Calculated properties

α-quartz SiO2 in P3221
functional: HSE06@PBE
calculated band gap: 7.7 eV
observed: band gap = 9.0 eV (quartz, approximate)

orthorhombic GeS in Pnma, sheet, 3 layers
functional: HSE06@PBE
calculated band gap: 2.0 eV
observed: GeS (Pnma): band gap = 1.6 eV (nanostructure, 60 layers, absorption edge)

3R-molybdenum disulfide in R3m
functional: LAK
calculated band gap: 1.0 eV

SrCaZn4P4 in C2/m, (010) surface, 4.0 Å film
functional: PW91
calculated band gap: 1.9 eV

demicheleite-(I) (bismuth sulfoiodide)
functional: r²SCAN
calculated band gap: 2.2 eV
observed: band gap = 1.63 eV (band-edge photoluminescence peak at room temperature)

rhombohedral BiSbSTe₂ in R3m, two-dimensional crystal, layer count 3
functional: HSE03
remark: doubtful: the gap is so narrow that the bands may be crossed or inverted
calculated band gap: 0.1 eV

hexagonal In₃Sr in P6₃/mmc
functional: WC
calculated band gap: 0.0 eV

rhombohedral MgSiN₂ (magnesium silicon nitride) in R3m
functional: PBE+D3(BJ)
calculated band gap: 1.6 eV
observed: MgSiN2 (Pna21): band gap = 5.6 eV (X-ray emission and absorption)

monoclinic ordered BiSbSe₁.₅Te₁.₅ in Cm, two-dimensional crystal, layer count 2
functional: PBE+D3(BJ)
calculated band gap: 0.3 eV

orthorhombic IrSbTe in Pca2₁, (100) surface, 12.8-Å-thick slab
functional: HSE06@PBE
calculated band gap: 0.6 eV

trigonal TaMo₃N₄ in P-3m1, (10-10) surface, 9.9-Å-thick slab
functional: WC
calculated band gap: 0.0 eV

monoclinic SnZrF₆ in P2/c
functional: PBE0@PBE
calculated band gap: 6.0 eV